Calculated properties

Within GGA-PBEsol, Zn2NiSi [#139] (keeping the NiCu2Si lattice) is found to have a magnetic moment per atom of 0.00 μB/atom.

SnNi8 [#139] (ε_biax = +3% in the (001) plane) was studied in r²SCAN, where its magnetic moment per atom equals 0.47 μB/atom.

Within PBEsol+U+SOC, InPd2Gd [#225] (ε_biax = +1% in the (001) plane) is found to have a magnetic moment per atom of 1.80 μB/atom.

Within r2SCAN+rVV10, B19 AuTi martensite is found to have a magnetic moment per atom of 0.56 μB/atom.

NiCu3 [#225] (keeping the Cu3Al lattice) was studied in OFR2, where its magnetic moment per atom equals 0.00 μB/atom.

Within N12, Ni3In [P63/mmc] (+4.5% biaxial strain in the (11-20) plane) is found to have a magnetic moment per atom of 0.06 μB/atom.

CuBrCl [#10] was studied in rVV10, where its magnetic moment per atom equals 0.15 μB/atom.

Within r²SCAN, Ni4BaO8 [#166] is found to have a magnetic moment per atom of 0.15 μB/atom.

Within DFT-LDA, Ni2Co2AgNb [#44] is found to have a magnetic moment per atom of 0.05 μB/atom.

Within r2SCAN+rVV10, CuIrCoBa [#8] is found to have a magnetic moment per atom of 0.45 μB/atom.

Within r²SCAN, VPt3 [Pm-3m] (+1.5% uniaxial strain along [001]) (remark: doubtful) is found to have a magnetic moment per atom of 0.33 μB/atom. Measurements on unstrained VPt3 (Pm-3m) find a saturation moment per atom of 0.025 μB (4.2 K, high-field magnetization to 150 kOe).

Sr2TiRuO6 [I4/m] (at 10 GPa) was studied in GGA-PBEsol, where its magnetic moment per atom equals 0.19 μB/atom.

Within HSE, CuVTa2 [#131] is found to have a magnetic moment per atom of 0.59 μB/atom.

Within HSE, Ga4Mn [#229] (ε_biax = +1% in the (111) plane) is found to have a magnetic moment per atom of 0.00 μB/atom.

Within r²SCAN, Al3Ni2Mn [#123] is found to have a magnetic moment per atom of 0.49 μB/atom.

RhAu2Fe [#119] (under 4 GPa pressure) was studied in HSE, where its magnetic moment per atom equals 1.11 μB/atom.

Within r2SCAN+rVV10, NiGeO3 [R-3] is found to have a magnetic moment per atom of 0.40 μB/atom.

WHfVO6 [P312] was studied in HSE (remark: not the ground state), where its magnetic moment per atom equals 0.33 μB/atom.

Within r2SCAN+rVV10, Ga3Co2Mn [#123] is found to have a magnetic moment per atom of 0.43 μB/atom.

Within BEEF-vdW, Ni2Fe3Ta [#42] is found to have a magnetic moment per atom of 1.24 μB/atom.

Within r²SCAN, gupeiite (triiron silicide) (uniaxial strain ∥ [110]: -3.6%, transverse dimensions constant) is found to have a magnetic moment per atom of 1.58 μB/atom. In the lab, unstrained Fe3Si (D0_3 (AlFe3 type), Fm-3m) shows a saturation moment per atom of 1.21 μB (6.5 K).

YMn2Zn [R3m] was studied in GGA-PBEsol, where its magnetic moment per atom equals 0.00 μB/atom.

titanium nitride [#187] (keeping the MoN lattice) was studied in AM05+SOC, where its magnetic moment per atom equals 0.25 μB/atom.

manganese aluminum [#123] (under 5 GPa pressure) was studied in HISS, where its magnetic moment per atom equals 1.87 μB/atom.